Computed values

monoclinic Ga$_2$SeTe$_2$ (space group Cc, no. 9), (010) biaxial strain, ε = -1.5% | DFT-LDA | theoretical E$_g$: 0.98 eV [experiment: unstrained Ga2SeTe2 (defect zincblende with ordered vacancy planes, F-43m): band gap 1.22 eV (optical transmission and reflectance)]
cubic Mn$_2$CoGa (space group F$\bar{4}$3m, no. 216) | MS2 | theoretical E$_g$: 0.00 eV [experiment: band gap 0 eV (metallic, no gap)]